[HISS] LaCoBC (100) (space group P4/nmm), film thickness 9.3 Å (remark: doubtful: the cells may be in different spin or electronic states, so their differences needn't come from the stated change): magnetic moment per atom = 0.36 μB per atom
[HISS] Mg3Au2Ag2 (0001) (space group R-3m), film thickness 13.4 Å: calculated band gap E_g = 0.00 eV
[r2SCAN] Cu3Au5In (space group Imm2): D_calc = 14.82 g/cm3, average nearest-neighbor distance ⟨d_NN⟩ = 2.690 angstrom, lattice parameter a = 3.969 angstrom, unit-cell parameter b = 8.510 angstrom, c-axis lattice parameter = 8.562 angstrom, average distance d_avg from Cu to the 12 nearest atoms = 2.784 angstrom
[r²SCAN+D3(BJ)] HfTi2Te4Se2 (space group C2/c): average distance d_avg from Se to the 3 nearest atoms = 2.587 angstrom, average distance d_avg from Te to the 3 nearest atoms = 2.806 angstrom
[r²SCAN+SOC] PdAg5 (100) (space group Cmmm), film thickness 8.1 Å: workfunction = 4.37 eV
[mBEEF] Cr3Al (space group Pm-3n), substitutional lead impurity at the aluminum site (PbAl), 1 of 8 replaced: DOS within ~0.4 eV of E_F = 0.692 states/eV per atom
[LDA] face-centered cubic Pt (311), film thickness 7.1 Å: workfunction = 6.02 eV [expt.: Pt (Fm-3m): work function 5.3 eV (electrode metal)]
[HSE12] CuHgO2 (space group C2/m): maximum spin magnetic moment on a single atom = 0.757 μ_B
[r2SCAN] In2NP (space group P3m1), neutral indium vacancy defect (VIn) (site 4 of 6), supercell of 36 atoms: mean outward displacement of first-shell atoms from the defect site = 0.412 angstrom, largest atomic shift in the host crystal = 0.659 angstrom
[r²SCAN+rVV10] FeSi2 (001) (space group P4/mmm), film thickness 5.1 Å: DOS within ~0.2 eV of E_F = 0.486 states/eV per atom
[r²SCAN+SOC] Cu3Ge (space group Pm-3m), (311) surface, 11.0 Å film: workfunction = 4.51 eV [expt.: Cu3Ge (ε1 (orthorhombic), Pmmn): work function 4.47 eV (film, epitaxial on c-plane sapphire, twinned, average over surface, KPFM)]
[HSE12s] SnBr2 (space group P63/m): calculated band gap E_g = 3.27 eV [expt.: SnBr2 (Pnma): band gap 3.4 eV (powder, 300 K, diffuse reflectance)]
[PBEsol] SrYAgSe3 (space group Cmcm), Br substituting for Se (5-fold site), 1 in 18: substitution energy E_sub = 0.57 eV
[PBEsol+D3] InGaAlP3 (space group Cc): calculated largest spacing between adjacent energy levels near the Fermi level = 1.539 eV, calculated occupied-unoccupied gap = 1.539 eV
[HSE06] Zn3Hg3Se4Te2 (space group Cm): calculated band gap E_g = 0.63 eV
[WC] Zr2Si (space group I4/mcm): DOS within ~0.4 eV of E_F = 0.603 states/eV per atom
[PBEsol] VO2 (space group I4/m): cell volume per atom = 11.7 A^3/atom [expt.: VO2 (P21/c): volume 9.84 Å³/atom (diffraction)]
[r2SCAN] LaNi2BiSb (100) (space group P4/nmm), film thickness 6.8 Å: surface formation energy = 0.86 J/m2
[MVS] Ba2In5Al3 (space group P-4m2), neutral aluminum vacancy defect (VAl) (5-fold site), supercell of 30 atoms: DOS within ~0.4 eV of E_F = 0.308 states/eV per atom
[LDA] Ti2SiMoC4 (space group P3m1), neutral Ti-on-Mo antisite (site 2 of 2), 48-atom cell: DOS within ~0.4 eV of E_F = 0.388 states/eV per atom
[PBEsol] V4Co4Si3Ge (space group P-43m) (remark: doubtful): static dielectric constant ε_0 = 42.9
[r2SCAN] Mo5Cr3N8 (space group Pmm2), neutral chromium vacancy defect (VCr) (site 2 of 2), supercell of 32 atoms: mean outward displacement of first-shell atoms from the defect site = 0.095 angstrom, largest atomic shift in the host crystal = 0.115 angstrom
[optPBE-vdW] Zn5SSe2Te2 (space group I-4m2): calculated band gap E_g = 0.97 eV
[vdW-DF2] LiCuIn2Se4 (space group I-42m), substitutional germanium impurity at the indium site (GeIn), 1 of 8 replaced: calculated occupied-unoccupied gap = 0.000 eV